{"compound": "Ag (metallic silver)", "space_group": "P4132", "method": "r2SCAN+rVV10", "net magnetic moment μ [μB per atom]": 0.00}
{"compound": "Se3S (1 0 0)", "space_group": "C2", "method": "r2SCAN+rVV10", "ionization potential (IP) [eV]": 5.48}
{"compound": "CrPdO4", "space_group": "Pmn21", "method": "DFT-r2SCAN", "remark": "the magnetic order is undecided", "net magnetic moment μ [μB per atom]": 0.00}
{"compound": "Re2B2C", "space_group": "P63/mmc", "method": "DFT-r2SCAN", "cell volume per atom [Å3/atom]": 9.4}
{"compound": "Bi3Zr5 (11-22)", "space_group": "P63/mcm", "method": "r2SCAN+rVV10", "surface energy γ [J/m^2]": 1.20}
{"compound": "Ba7Bi2Te4", "space_group": "P1", "system": "(110) surface", "method": "r2SCAN+rVV10", "surface energy γ [J/m^2]": 0.55}
{"compound": "ZnTeO4", "space_group": "P2/c", "method": "DFT-PBEsol", "modulus of rigidity [GPa]": 61, "modulus of elasticity [GPa]": 160}
{"compound": "AgPd7O12", "space_group": "P2/m", "system": "(101) surface", "method": "DFT-r2SCAN", "surface energy γ [J/m^2]": 1.34}
{"compound": "Ba2CaMoO6", "space_group": "I4/m", "method": "r2SCAN+rVV10", "cell volume per atom [Å3/atom]": 14.6, "experimental value": "Ba2CaMoO6 (Fm-3m): volume = 14.71 Å³/atom (diffraction)"}
{"compound": "Y2GeS4", "space_group": "Fd-3m", "method": "DFT-HSE06", "calculated VBM–CBM gap [eV]": 1.87}
{"compound": "Ni2Cs4Te5S", "space_group": "P1", "system": "gap: HSE06, wavelength: 589, thickness: 500", "method": "an independent-particle absorption spectrum with spin-orbit coupling (r2SCAN, with HSE06's shift)", "calculated absorption onset offset E_onset − E_g including SOC [eV]": 0.02, "real part of the complex refractive index at 589 nm including spin-orbit effects": 3.25, "SOC-included refractive-index anisotropy Δn at 589 nm": 2.132}
{"compound": "BiGd3O6", "space_group": "R-3", "method": "DFT-r2SCAN", "modulus of rigidity [GPa]": 49, "modulus of elasticity [GPa]": 127}